Calculated properties

We ran vdW-DF-cx on SiO₂ (space group #141) and found that its calculated lowest direct bandgap is 5.402 eV. Measurements on SiO2 (P42/mnm) find an optical gap of 8.75 eV (single crystal, 290 K, optical absorption threshold).

When Ni3C (space group P6322) (+0.75% biaxial strain in the (10-10) plane) is calculated with PET-MAD-S 1.6 (machine-learned potential), the energy relative to the unstrained structure is 0.914 meV/atom and the average of the two in-plane principal stresses (tension taken as positive) is 2.058 GPa.